Crystal	Symmetry	Case	expt.	Functional	Remark	Result
AlCuPdRh	F-43m, cubic	at 3 GPa	-	DFT-r2SCAN	without LO-TO splitting	top zone-centre optical mode 295 1/cm
Sn2Pb2S3Se	R-3m, rhombohedral	-1.5% uniaxial strain along [0001]	-	r²SCAN+rVV10	-	E(ε) − E(0) 0.956 meV/atom; uniaxial tensile stress (negative in compression) -0.782 GPa
LuOF	R-3m	-	-	SevenNet-l3i5 (machine-learned potential)	-	maximum phonon frequency at Γ (simulation cell) 580.5 1/cm
Ca2C3	Pnnm, orthorhombic	-	-	vdW-DF-cx	doubtful: it includes the strain energy of another functional's geometry	formation enthalpy -0.10 eV/atom
NbRuIrCo	Pmmm	+1.6% biaxial strain in the (001) plane	-	rMS-RPBEl	-	average volume per atom 13.9 Å³ per atom
InFrSe2	R-3m, rhombohedral	-	-	DFT-PBEsol	-	elastic-constant Debye temperature TD 170.7 K
Cr2MnMo3V6	Cmmm, orthorhombic	-	-	LDA (VWN)	-	DOS near EF (about ±0.4 eV) 0.759 states/eV per atom
Ga4PSb3	P3m1	-	-	PET-OMat-S (machine-learned potential)	without LO-TO splitting	top zone-centre optical mode 320 1/cm
L12 Co3Ta	-	+2.4% biaxial strain in the (111) plane, other dimensions held	-	DFT-HSE06	-	lowest Γ-point phonon frequency excluding acoustic modes (imaginary reported as negative) 158.5 1/cm
ZnLiCsTe2	I-4m2, tetragonal	-	-	DFT-HSE06	-	computed direct band gap 2.401 eV; directionally averaged hole effective mass (harmonic mean) 0.488 m₀
chalcopyrite CdSnAs2	I-42d	-1% biaxial strain in the (100) plane	unstrained CdSnAs2 (chalcopyrite, I-42d): a = 6.089, c = 11.925 Å (298 K), density = 5.72 g/cm³	DFT-r2SCAN	-	c-axis lattice parameter 11.91 Å; mass density 5.624 g/cm3; average nearest-neighbor distance 2.626 Å; shortest As nearest-neighbour distance 2.617 Å; d_max from As to its first coordination shell 2.651 Å; ε⊥ (normal to the (100) plane) 1.123 %
SnGe3Te4	P3m1, trigonal	-	SnGe3Te4 (alloy, R3m): bulk modulus = 34 GPa (resonant ultrasound spectroscopy at room temperature)	rVV10	-	bulk elastic modulus 21 GPa
Rb2O	R-3m, rhombohedral	-	Rb2O (Fm-3m): formation enthalpy = -339 kJ/mol, or -1.171 eV/atom (298 K)	DFT-PBEsol	-	formation enthalpy -0.98 eV/atom
MgZnO2	Pmmn, orthorhombic	-	-	r²SCAN+D3(BJ)-ATM	-	ε(0) 15.0
Ag2GdSi2	I4/mmm, tetragonal	-	-	DFT-r2SCAN	-	magnetic moment per atom 0.00 Bohr magnetons per atom
fcc Au	-	-3% uniaxial strain along [001]	-	r²SCAN+SOC	-	ab-plane ρ × λ 8.401 10⁻¹⁶ Ω m²; ρλ along the c-axis 8.673 10⁻¹⁶ Ω m²